Calculated properties

Within LAK, the (11-20) surface plane of magnesium bismuth titanium oxide (MgBi2TiO6) (R-3) (11.3 Å film) is found to have a conduction band minimum below the vacuum level of 3.5 eV. Within GGA-PBEsol, LaAl4 intermetallic (I4/mmm) (remark: doubtful: it includes the strain energy of another functional's geometry) is found to have a heat of formation of -0.3 eV/atom. When LaAl4 (β') is measured, the formation enthalpy is -176 kJ/mol. Within revPBE, a (110)-oriented NiSiAs surface (F-43m) (9.9 Å film) is found to have an E_vac − EF of 4.5 eV. Within LDA, a (11-20)-oriented InGaSbAs surface (P3m1) (6.4 Å film) (remark: doubtful: it includes the strain energy of another functional's geometry) is found to have a surface formation energy of 0.5 J m-2. Within GGA-PBEsol, a neutral Na self-interstitial (Na_i) in sodium cuprate(III) (Cmcm) (32-atom cell) is found to have a largest host-atom relaxation distance of 0.395 Å. A neutral Si vacancy in fluorite-type CoSi2 (Fm-3m) (24-atom cell, Si-rich) was studied in PET-OMat-S (machine-learned potential), where its formation energy equals 2.1 eV. In2Ga2Se3Te (P1) (under +1% of biaxial strain in the (100) plane (on the ordered crystal's own axes)) was studied in PBE+D3, where its calculated ε(lowest unoccupied) − ε(highest occupied) equals 0.160 eV. lithium carbonate (C2/m) was studied in MACE-MPA-0 (machine-learned potential), where its cell volume per atom equals 10 A^3/atom. Experimentally, Li2CO3 (C2/c) has a volume of 9.88 Å³/atom (diffraction).